{"formula": "Tl2SnAs2Se6", "sg": "P-3, No. 147", "xc": "hybrid DFT (HSE06)", "calculated electronic band gap [eV]": 1.13, "experiment": "band gap 1.08 eV (powder, diffuse reflectance)"}
{"formula": "Ca3NbO6", "sg": "R-3", "xc": "DFT (r2SCAN)", "calculated electronic band gap [eV]": 0.00}
{"formula": "SrLaMnSbO6", "sg": "Pc, No. 7", "xc": "hybrid DFT (HSE06)", "calculated electronic band gap [eV]": 3.49}
{"formula": "Ruddlesden-Popper Sr2ZrO4", "xc": "hybrid DFT (HSE06)", "calculated electronic band gap [eV]": 4.74}
{"formula": "chalcopyrite CuGaS2", "sg": "I-42d", "xc": "an optimally tuned hybrid with spin-orbit coupling", "calculated electronic band gap [eV]": 2.37, "experiment": "band gap 2.4 eV (chalcopyrite)"}
{"formula": "Ca5Al2Sb6", "sg": "Pbam, No. 55", "xc": "hybrid DFT (HSE06)", "calculated electronic band gap [eV]": 0.63, "experiment": "band gap 0.5 eV"}
{"formula": "La2NiGa", "sg": "Amm2, No. 38", "case": "spin-restricted", "xc": "DFT (r2SCAN)", "calculated electronic band gap [eV]": 0.00}
{"formula": "RuAl2", "sg": "Fddd, No. 70", "xc": "hybrid DFT (HSE06)", "calculated electronic band gap [eV]": 0.59, "experiment": "band gap 0.3 eV (polycrystal, 95% dense, Arrhenius fit of resistivity above 500 K)"}